First-principles data

PBEsol+DMFT run on MnCo5Ni2 (I4/mmm) finished: calculated band gap = 0.00 eV
HSE06+D3 run on ZrSSe (P2_1/m), ε_biax = +0.75% in the (100) plane finished: calculated band gap = 1.43 eV [experiment: ZrSSe (P-3m1): band gap 1.46 eV (single crystal, n-type, approximate)]
r2SCAN-L run on NaCl-type indium monoselenide, +2% strain applied along the [001] axis finished: density of states within about 0.2 eV of the Fermi level = 0.479 states/eV per atom, mean Fermi velocity = 8.255 10⁵ m/s, energy relative to the unstrained cell = 0.689 meV/atom, uniaxial stress, positive in tension = 0.320 GPa
N12-SX run on Sr2IrH5 (I4mm) finished: calculated band gap = 1.23 eV
AM05 run on Sr3InO (Pm-3m), +1% biaxial strain in the (001) plane finished: volume = 27.9 Å³ per atom
GAM run on CsTaF3 (Pm-3m) (remark: doubtful: the cells may be in different spin or electronic states, so their differences needn't come from the stated change) finished: highest zone-centre vibration of the computed cell = 329.6 cm⁻¹
LDA run on Na2GeBrCl3 (Amm2) (remark: doubtful: the cell and its end members may not have kept one structure) finished: energy of mixing from Na2GeBr4 and Na2GeCl4 in the Cmmm structure = -10.73 meV/atom
BEEF-vdW run on In4NAs2Sb (I-4) finished: formation energy = 0.00 eV per atom
PBEsol run on Ca4H7F (P-43m) finished: bulk modulus = 51 GPa
r2SCAN run on RbGeH3 (germylrubidium) (R3m) (remark: without LO-TO splitting) finished: highest zone-center phonon frequency = 1720 cm⁻¹
HSE06 run on Pb4SSe2Te (R3m), +3% biaxial strain in the (11-20) plane, other dimensions held (remark: without LO-TO splitting) finished: highest zone-center phonon frequency = 199 cm⁻¹
MACE-MPA-0 (machine-learned potential) run on Mg2LiInS4 (I-42m) finished: volume = 23.2 Å³ per atom
PBEsol run on Rb4AuI3 (Cmmm) finished: volume = 46.7 Å³ per atom
PBEsol run on KBaTi2O6 (Fm-3m) (remark: without LO-TO splitting) finished: highest zone-center phonon frequency = 751 cm⁻¹
PET-OMat-S (machine-learned potential) run on InGa4AsBi4 (R3m) finished: formation energy = 0.02 eV per atom
r2SCAN+D3(BJ) run on Na2AgAuF8 (Fmmm) finished: hole mass (harmonic mean over directions) = 2.495 m_e, highest zone-centre vibration of the computed cell = 583.5 cm⁻¹, energy of mixing from NaAgF4 and NaAuF4 in the I4/mcm structure = 1.044 meV/atom
r2SCAN+D3(BJ)-ATM run on Al6As5Sb (P-4m2) finished: formation energy = -0.53 eV per atom
PET-OMat-S (machine-learned potential) run on Cs2VI3F (Immm), +3% axial strain along [010] at fixed cross-section finished: lowest optical phonon at the zone centre (negative if imaginary) = -34.84 cm⁻¹
PET-OMat-S (machine-learned potential) run on InGa5As6 (Pmm2) finished: mean lattice thermal conductivity at 300 K = 15.47 W/(m K), mean lattice thermal conductivity at 300 K with a single isotope of each element = 15.61 W/(m K)
HSE06 run on elpasolite CLLC finished: density = 3.306 g/cm³, mean distance to the nearest neighbour = 2.876 Å, lattice constant a = 10.79 Å, mean distance from the La site to its 6 nearest neighbours = 2.769 Å [experiment: a = 10.724 Å (elpasolite (cubic K2NaAlF6 type), powder X-ray diffraction); Cs2LiLaCl6 (elpasolite, Fm-3m): density 3.3 g/cm³ (single crystal, Ce-doped)]
r2SCAN run on HfTiMoCu (F-43m) finished: lattice constant a = 6.371 Å, density = 9.909 g/cm³, mean distance to the nearest neighbour = 2.759 Å
r2SCAN run on FeNbF6 (Fm-3m), ε_biax = +0.5% in the (001) plane (remark: doubtful: the run may have ended in a false, metastable or unconverged electronic or spin state) finished: lowest optical phonon at the zone centre (negative if imaginary) = -964.1 cm⁻¹
TM run on PtCu2 (Fm-3m) finished: density of states within about 0.2 eV of the Fermi level = 0.397 states/eV per atom, mean Fermi velocity = 3.451 10⁵ m/s
PET-OMat-S (machine-learned potential) run on Pd2In3 (P-3m1), -1% strain applied along the [11-20] axis finished: lowest optical phonon at the zone centre (negative if imaginary) = 76.99 cm⁻¹
rVV10+SOC run on CsY2TlS4 (P-6m2) finished: lowest optical phonon at the zone centre (negative if imaginary) = 38.66 cm⁻¹
HSEsol run on BaCu2Ga2 (I4/mmm) finished: density of states within about 0.2 eV of the Fermi level = 0.399 states/eV per atom
r2SCAN0+SOC run on Sr2Ag2AsPO8 (Amm2) finished: calculated band gap = 4.47 eV
r2SCAN run on Rb2VI3F (Immm) finished: formation energy = -1.82 eV per atom
OFR2 run on BeAl2SiN4 (I-42m) finished: volume = 9.5 Å³ per atom
HSE06 run on AuSnSb (P2_13) finished: volume = 24.7 Å³ per atom
PET-OMat-S+D3(BJ) (machine-learned potential) run on KNbS2 (P6_3/mmc) finished: volume = 19.7 Å³ per atom [experiment: volume 19.65 Å³/atom (diffraction)]
vdW-DF-cx run on L12 TaCo3, ε_biax = +1.5% in the (001) plane finished: volume = 11.8 Å³ per atom [experiment: unstrained TaCo3 (Pm-3m): volume 12.36 Å³/atom (diffraction)]